Task: estimate the GGA-PBEsol result for monoclinic Al7 Ni1 (#12) (under biaxial strain of -0.75% in the (001) plane).
Answer: atomic volume 15 A^3/atom

Task: estimate the PET-OMAD-S+D3(BJ) (machine-learned potential) result for monoclinic C1 Ge3 Si3 Sn1 (#8).
Answer: atomic volume 19 A^3/atom

In the lab, unstrained SiO2 (P6222) shows a volume of 13.23 Å³/atom (diffraction).
Task: estimate the BKS (force field) result for SiO2 (P6222) (+3% biaxial strain in the (10-10) plane).
Answer: atomic volume 14 A^3/atom

When Lu1 O4 Ta1 (P2/c) at ambient pressure is measured, the volume is 11.92 Å³/atom (diffraction).
Task: estimate the PET-MAD-S 1.6 (machine-learned potential) result for tetragonal Lu1 O4 Ta1 (#115) (pressure: 9 GPa).
Answer: atomic volume 11 A^3/atom

Task: estimate the PET-OMAD-S+D3(BJ) (machine-learned potential) result for CaSe2 (I4/mmm).
Answer: atomic volume 23 A^3/atom

Q: What does GGA-PBEsol give for monoclinic Ga3 P2 Sb1 (#10)?
A: The atomic volume is 19 A^3/atom.

Q: What does GGA-PBE give for rhombohedral Ba1 Hf1 O6 Sc2 (#155)?
A: The atomic volume is 14 A^3/atom.

Measurements on Ba2CoMoO6 (Fm-3m) find a volume of 13.22 Å³/atom (diffraction).
Q: What does r²SCAN give for double perovskite Ba2CoMoO6?
A: The atomic volume is 13 A^3/atom.

Q: What does PBEsol+D3(BJ) give for tetragonal O2 Sb1 Tl1 (#99) (under biaxial strain of -0.75% in the (001) plane)?
A: The atomic volume is 17 A^3/atom.

Task: estimate the rev-vdW-DF2 result for rhombohedral Ba1 Cl4 Sn1 (#166).
Answer: atomic volume 30 A^3/atom

Task: estimate the PET-OMAD-S (machine-learned potential) result for tetragonal Ag1 Cu1 Sn1 (#139) (-1.2% uniaxial deformation along [110]).
Answer: atomic volume 18 A^3/atom

Q: What does PBE+D4 give for monoclinic H4 Mg1 O4 Zn1 (#10) (under biaxial strain of -2.4% in the (100) plane)?
A: The atomic volume is 8 A^3/atom.

Q: What does PET-OMat-S (machine-learned potential) give for rhombohedral As1 Ga1 In1 P1 (#160) (-0.75% uniaxial deformation along [0001])?
A: The atomic volume is 25 A^3/atom.

Q: What does PET-OMat-S (machine-learned potential) give for orthorhombic ordered Si0.5Ge0.5 (#25) (under biaxial strain of +2.4% in the (001) plane)?
A: The atomic volume is 23 A^3/atom.

Q: What does GGA-PBE give for WMoO6 (P21) (+1.5% uniaxial strain along [010]) (remark: doubtful)?
A: The atomic volume is 14 A^3/atom.

Task: estimate the SevenNet-0 (machine-learned potential) result for orthorhombic Cd1 Mg5 O6 (#65) (pressure: 5 GPa).
Answer: atomic volume 10 A^3/atom